Formula & Symmetry & System & Theory & Result & measured \\
\hline
PbTiO3 & P21/m & - & GGA-PBEsol & calculated lowest direct bandgap 2.987 eV & - \\
Sr2PbO4-type SnCd$_2$O$_4$ & - & +1.2% (100) biaxial strain & HSE & calculated lowest direct bandgap 2.048 eV; energy relative to the unstrained structure 2.679 meV/atom; average in-plane normal stress (+ tensile, − compressive) 2.776 GPa & - \\
ordered Sc$_{0.5}$Al$_{0.5}$N & P4/mmm & -0.8% (001) biaxial strain & GGA-PBEsol & calculated lowest direct bandgap 0.568 eV & - \\
AlTlCl$_2$F$_4$ & C2/m & lattice fixed to that of TlGaCl$_2$F$_4$ & GGA-PBEsol & calculated lowest direct bandgap 1.660 eV & - \\
NbTaBi$_2$O$_8$ & P2 & - & mBEEF & calculated lowest direct bandgap 2.614 eV & - \\
Ba$_2$GeSe$_4$ & Ama2 & - & HSE & calculated lowest direct bandgap 2.975 eV & - \\
Al$_2$InBN$_4$ & P-42m & (001) plane strained biaxially by +3%, remaining dimensions unchanged & TASK & calculated lowest direct bandgap 2.630 eV & - \\
Sc2Te3 & R-3c & - & HSE & calculated lowest direct bandgap 1.151 eV; hole effective mass m$_h$* harmonically averaged over directions 0.196 m₀ & - \\
SnMg$_2$O$_4$ & Imma & - & B3PW91 & calculated lowest direct bandgap 3.613 eV & - \\
CO$_2$ & I-4m2 & - & MN12-SX & calculated lowest direct bandgap 11.05 eV & - \\
CdP2 & I4122 & - & GW (G₀W₀@PBEsol) & calculated lowest direct bandgap 1.948 eV & CdP2 (P43212): band gap 2.02 eV (single crystal, 293 K) \\
Al5P3As2 & R3m & -2.4% biaxial strain in the (0001) plane & r²SCAN & calculated lowest direct bandgap 2.583 eV & - \\